Lu7Te (Cmcm): theory against experiment

### Volume
| source | value | notes |
|---|---|---|
| r2SCAN+rVV10 | 27.62 Å³/atom | calculated |
| DFT (r2SCAN) | 28.1 Å³/atom | calculated |
| experiment | 28.38 Å³/atom | diffraction |